First-principles data

Formula; Symmetry; Case; Method; Remark; Result; observed
orthorhombic In5Al3N8; Cmm2; cell parameters taken from In5Ga3N8; DFT (PBEsol); -; calculated min. direct gap 0.508 eV; -
WC-type niobium nitride; P-6m2; +3% axial strain along [1-100] at fixed cross-section; PET-MAD-S 1.6 (machine-learned potential); -; "E_strain 14.71 meV per atom; uniaxial stress (tension positive) 14.26 GPa"; -
tetragonal Sr2RuNbO6; P4/mmm; at 1.5 GPa; r2SCAN meta-GGA; doubtful; V/N 12.6 Å³/atom; -
orthorhombic TiZrGe; Cmcm; -; DFT (PBEsol); -; d_max from Ti to its first coordination shell 3.369 Å; -
kesterite Cu2ZnSnSe4; I-4; -; DFT (PBEsol); -; V/N 22.7 Å³/atom; Cu2ZnSnSe4 (I-42m): volume = 22.93 Å³/atom (diffraction)
cubic In4Bi3Sb; P-43m; -; HSE06 hybrid DFT; -; calculated bandgap 0.00 eV; -
orthorhombic KScHf2O6; Pmm2; -; DFT (PBEsol); -; electron band mass 0.70 mₑ; -
rhombohedral HfNbC2; R-3m; -; DFT (PBE); -; "ρλ figure of merit for basal-plane transport 11.19 10⁻¹⁶ Ω m²; ρλ product along [001] 9.834 10⁻¹⁶ Ω m²"; -